Within optB88-vdW, ordered Cu2Sb0.5As0.5 (P4mm, no. 99) is found to have a mean atomic volume of 15.8 Å3/atom. ScCu2InO4 (P-3m1, no. 164) (-1.5% (0001) biaxial strain) was studied in MACE-MPA-0 (machine-learned potential), where its energy relative to the unstrained structure equals 4.044 meV per atom and its direction-averaged in-plane stress σ_ip (positive for tension) equals -3.247 GPa. ordered W0.5Mo0.5 (Pmmm, no. 47) (-4.5% (100) biaxial strain) was studied in DFT (PBE), where its D(E) averaged from about 0.2 eV below to about 0.2 eV above E_F equals 0.597 states/eV per atom. Within SevenNet-0 (machine-learned potential), NaInO2 (R-3m, no. 166) (remark: without LO-TO splitting) is found to have a highest Γ-point phonon frequency of 501 cm-1. Within MACE-MPA-0+D3(BJ) (machine-learned potential), Sr2HfZrO6 (I4/m) (-1% biaxial strain in the (110) plane) is found to have an energy relative to the unstrained structure of 3.279 meV per atom and a direction-averaged in-plane stress σ_ip (positive for tension) of -3.842 GPa. Cu2TaNbO6 (R32, no. 155) was studied in DFT-LDA, where its mean atomic volume equals 10.7 Å3/atom. Within DFT (PBE), ordered Si0.375Ge0.625 (Cm, no. 8) is found to have a volumetric mass density of 4.156 g/cm³, a mean nearest-neighbor separation of 2.414 Å, a length of lattice vector a of 14.79 Å, a unit-cell parameter b of 3.970 Å, a unit cell dimension c of 6.873 Å and a ∠(a, c) of the conventional cell of 117.7 deg. Within PBE+D3(BJ), WZ InAs (remark: doubtful) is found to have a single-crystal elastic constant C44 of 19.67 GPa, an isotropic Poisson ratio (VRH) of 0.311, a hardness (Vickers, empirical estimate) of 3.501 GPa, a polycrystalline longitudinal sound velocity of 3.934 km s⁻¹, a transverse sound velocity v_t of the polycrystalline aggregate of 2.059 km s⁻¹ and an elastic-constant Debye temperature T_D of 223.7 K. As measured, InAs (F-43m) has a Poisson's ratio of 0.3, a Knoop hardness of 380 kgf/mm² (25 g load, orientation-dependent), a longitudinal speed of sound of 4.28 km/s and a transverse speed of sound of 2.35 km/s. As measured, InAs (cubic, F-43m) has a Debye temperature of 248 K (300 K). diamond-cubic Ge (Fd-3m, no. 227) was studied in GFN1-xTB (tight binding) (remark: without LO-TO splitting), where its highest Γ-point phonon frequency equals 228 cm-1. In experiments on Ge (Fd-3m), the highest zone-centre phonon is 301 cm⁻¹ (diamond type, Raman scattering). Ag2P2S3Te3 (Cm) was studied in MACE-MPA-0 (machine-learned potential) (remark: without LO-TO splitting), where its highest Γ-point phonon frequency equals 480 cm-1. Within MS2, CdAl2Se2Te2 (Ama2, no. 40) (ordered, space group C2, 50% unlike pairs) (remark: doubtful: it includes the strain energy of another functional's geometry) is found to have an energy measured from that of the C2 ordering with an unlike-pair fraction of 67% of 49.70 meV per atom. SnGe2 (P3m1) was studied in DFT (PBE), where its D(E) averaged from about 0.2 eV below to about 0.2 eV above E_F equals 0.079 states/eV per atom. Pb2GeSiO8 (Cmm2) was studied in DFT (PBEsol), where its bulk modulus B_0 equals 178 GPa. Within DFT (PBEsol), ZrHf2NbN4 (Cmmm, no. 65) (-2.4% axial strain in the [010] direction) is found to have a length of lattice vector a of 6.360 Å, a unit-cell parameter b of 8.751 Å, a unit cell dimension c of 3.177 Å, a volumetric mass density of 11.21 g/cm³, a mean nearest-neighbor separation of 2.186 Å and a shortest bond length from Hf to its first coordination sphere of 2.188 Å. SrPbHf2O6 (Pmm2, no. 25) was studied in DFT (PBE), where its volumetric mass density equals 8.525 g/cm³, its length of lattice vector a equals 4.157 Å and its unit cell dimension c equals 4.204 Å. BiSbSe2Te (R3m, no. 160) (+1% axial strain in the [1-100] direction) was studied in PBE+D3(BJ), where its energy relative to the unstrained structure equals 0.529 meV per atom and its applied uniaxial stress (σ > 0 for tension) equals 0.595 GPa. Within DFT (PBE), Zr3Ta3Ga4 (Amm2, no. 38) (+1.6% (001) biaxial strain) is found to have a longest Ga–neighbour distance in the first coordination sphere of 2.905 Å and an out-of-plane strain ε_⊥ for the (001) orientation of -1.073 %. Within r²SCAN+D3(BJ), ZrSnS2Se2 (Cm, no. 8) (-2.4% (100) biaxial strain) is found to have a length of lattice vector a of 13.71 Å, a unit-cell parameter b of 3.639 Å, a unit cell dimension c of 6.376 Å, a volumetric mass density of 4.999 g/cm³, a mean nearest-neighbor separation of 2.582 Å and a shortest bond length from Se to its first coordination sphere of 2.657 Å. TbNi9Ge4 (I4/mcm, no. 140) was studied in DFT (PBE), where its mean atomic volume equals 13.1 Å3/atom. Within GW (G0W0@PBE), In2AlPAs2 (Imm2, no. 44) is found to have a computed E_gap of 1.20 eV. Within DFT (PBE), ordered Hf0.5Ti0.5B (Pmc21, no. 26) (-4.5% (001) biaxial strain) is found to have a D(E) averaged from about 0.2 eV below to about 0.2 eV above E_F of 0.486 states/eV per atom, an energy relative to the unstrained structure of 74.00 meV per atom and a direction-averaged in-plane stress σ_ip (positive for tension) of -23.84 GPa. Within r2SCAN meta-GGA, Ge4ScBi3Te10 (Pm) (-0.75% biaxial strain in the (001) plane) (remark: doubtful) is found to have a computed E_gap of 0.52 eV. Y2CoP3 (P6/mmm, no. 191) was studied in DFT (PBE), where its formation enthalpy equals -0.93 eV atom⁻¹. ordered Mg0.75Zn0.25O (Cmmm, no. 65) (+1% axial strain in the [100] direction) was studied in rigid-ion Morse (force field), where its mean atomic volume equals 9.5 Å3/atom. Within DFT-LDA, TiMn2 Laves phase is found to have a mean atomic volume of 11.8 Å3/atom. In experiments on it, the volume is 13.27 Å³/atom (diffraction). Within rev-vdW-DF2, PbMgI4 (R-3m, no. 166) is found to have a volumetric mass density of 5.469 g/cm³, a mean nearest-neighbor separation of 2.978 Å, a length of lattice vector a of 5.957 Å and a mean distance d_avg of the 2 nearest atoms from the Pb site of 3.181 Å. Al3P2As (P3m1, no. 156) was studied in r2SCAN meta-GGA, where its mean atomic volume equals 21.3 Å3/atom. Within DFT (PBEsol), HfZrTi2Si4 (Pm, no. 6) (+2.4% (001) biaxial strain) is found to have a length of lattice vector a of 5.242 Å, a unit-cell parameter b of 3.778 Å, a unit cell dimension c of 6.577 Å, a volumetric mass density of 6.093 g/cm³, a mean nearest-neighbor separation of 2.560 Å and a shortest bond length from Hf to its first coordination sphere of 2.677 Å. half-Heusler HfNiSi (-1.5% (001) biaxial strain) was studied in HSE06 hybrid DFT, where its computed E_gap equals 0.81 eV. Within RPBE, an ultrathin sheet of TiHfPTe2 is found to have a workfunction of 4.81 eV. TiMoRe2 (Fm-3m, no. 225) ((110) plane strained biaxially by -3%, remaining dimensions unchanged) was studied in DFT (PBE), where its min. optical phonon freq. at Γ (imag. as negative) equals 186.3 cm-1. WMo3 (R-3m) was studied in r2SCAN meta-GGA, where its D(E) averaged from about 0.2 eV below to about 0.2 eV above E_F equals 0.519 states/eV per atom and its average electron speed at the Fermi level equals 7.979 10⁵ m/s.